Computed values

InBiS [C2/m] was studied in HSE06+D3, where its mean spacing of the layers equals 5.714 Å.
Substitutional Eu on the Ba site (Eu_Ba) in Ba-Pt-Ga-Sn compound BaPtGaSn2 [I4mm, #107] (1 in 5) was studied in HSE06, where its substitution energy equals 0.19 eV.
The (100) facet of Cu-Sn compound CuSn4 [P4/nbm, #125] (12.6 Å film) was studied in HSEsol+SOC (remark: doubtful: the cells may differ in a second way, such as a distortion that only some of them made, so their differences needn't come from the stated change), where its work function equals 4.21 eV.
Within PBEsol, the (010) facet of K5H3F2 [C2/m, #12] (7.7 Å film) is found to have an ionization energy of 3.43 eV.
The (0001) facet of Zr-In compound Zr3In [P63/mmc, #194] (10.3 Å film) was studied in HSE06, where its density of states within about 0.2 eV of the Fermi level equals 1.159 states/eV per atom.
Within mTASK, a sheet of Hf2ZrS3Se3 [P31m] (1 layer) (remark: doubtful) is found to have an ionization energy of 6.25 eV.
zinc tin antimonide (ZnSnSb2) [I-42d, #122] was studied in MACE-MPA-0 (machine-learned potential), where its elastic constant C44 equals 23.35 GPa, its Poisson's ratio (Hill average) equals 0.339, its longitudinal speed of sound in a polycrystal equals 3.461 km/s, its transverse speed of sound in a polycrystal equals 1.708 km/s and its elastic Debye temperature equals 179.4 K. Experiment gives ZnSnSb2 (I-42d) a longitudinal speed of sound of 4.028 km/s (polycrystal, 295 K, ultrasonic pulse echo), a transverse speed of sound of 2.3 km/s (corrected for porosity, at room temperature, by ultrasonic pulse echo, on a sintered polycrystal of 85% density) and a Debye temperature of 243 K (polycrystal, from elastic constants, from pulse-echo speeds of sound extrapolated to zero porosity).
Within HSE06, InGa7P8 [R3m] is found to have a theoretical widest gap near the Fermi level of 1.984 eV and a theoretical gap between filled and empty levels of 1.984 eV.
A neutral As monovacancy (V_As) (site 3 of 3) in Ga2NAs [Pm, #6] (24-atom cell, from the pure elements) was studied in HSE06 (remark: doubtful: it includes the strain energy of another functional's geometry), where its formation energy equals 1.77 eV.
Substitutional Ge on the Ga site (Ge_Ga) in Cr-Pt-Ga compound CrPt9Ga2 [P4/mmm, #123] (1 in 8) was studied in r2SCAN+rVV10, where its density of states within about 0.4 eV of the Fermi level equals 0.739 states/eV per atom, its spin polarisation near the Fermi level equals 27.90 %, its net spin moment of the cell equals 11.71 μB and its largest spin moment on one atom equals 3.208 μB.
strontium gallium silicide (SrGaSi) [P-6m2, #187] was studied in r2SCAN, where its volume equals 23.9 Å³/atom.
Substitutional Pb on the Si site (Pb_Si) in K2NiF4-type Ca2SiO4 [I4/mmm, #139] (1 in 5) was studied in HSE06, where its lattice constant a equals 3.692 Å, its lattice constant c equals 11.69 Å, its mean distance from the doped site to its 6 nearest neighbours equals 2.054 Å and its change in volume per atom equals 7.744 %.
The (010) facet of gold gallium sulfide (AuGaS2) [Cc, #9] (4.2 Å film) was studied in PBEsol, where its theoretical smallest direct gap equals 1.426 eV.
the Fe-Al compound Fe3Al [I4/mmm, #139] was studied in r2SCAN, where its net magnetic moment equals 1.74 μB/atom. Experiment gives Fe3Al (Fm-3m) a saturation moment per atom of 1.3 μB.
Within PBEsol, Pb3SSeTe [C2/m] is found to have a formation energy of -0.47 eV/atom.
Within HSE06, copper mercury cobalt sulfide (CuHg3Co4S8) [R-3m, #166] is found to have a density of states within about 0.4 eV of the Fermi level of 0.354 states/eV per atom.
Within WC, the (100) facet of sodium beryllium phosphide (NaBeP) [P4/nmm, #129] (7.5 Å film) (remark: doubtful: it includes the strain energy of another functional's geometry) is found to have a surface energy of 0.63 J/m2.
The (100) facet of strontium zinc bismuth antimonide (SrZnBiSb) [I4/mmm, #139] (6.7 Å film) was studied in HSE06 (remark: doubtful: it includes the strain energy of another functional's geometry), where its surface energy equals 0.63 J/m2.
Within OFR2, a neutral Ta monovacancy (V_Ta) in tantalum tungsten molybdenum nitride (TaWMo3N5) [P3m1, #156] (40-atom cell, from the pure elements) (remark: doubtful: it includes the strain energy of another functional's geometry) is found to have a formation energy of 1.59 eV.
Sn6S2SeTe3 [C2/m, #12] was studied in r2SCAN (remark: doubtful: the cell's symmetry or starting geometry may have kept it from a lower structure), where its lattice constant a equals 7.525 Å, its lattice constant b equals 12.99 Å and its lattice constant c equals 7.476 Å.
A neutral N-on-P antisite (N_P) (site 2 of 2) in In3N2P [R3, #146] (24-atom cell, from the pure elements) was studied in PET-MAD-S 1.6 (machine-learned potential), where its formation energy equals 0.01 eV.
Cs2OsCl5Br [I4mm, #107] was studied in PBEsol (remark: without LO-TO splitting), where its highest zone-center phonon frequency equals 336 cm-1.
zinc antimonide (ZnSb2) [P21/c, #14] was studied in PET-OMat-S (machine-learned potential), where its formation energy equals -0.02 eV/atom.
The (010) facet of CdGeN2 [Pna21, #33] (3.4 Å film) was studied in HSEsol+SOC (remark: doubtful: it includes the strain energy of another functional's geometry), where its surface energy equals 1.49 J/m2.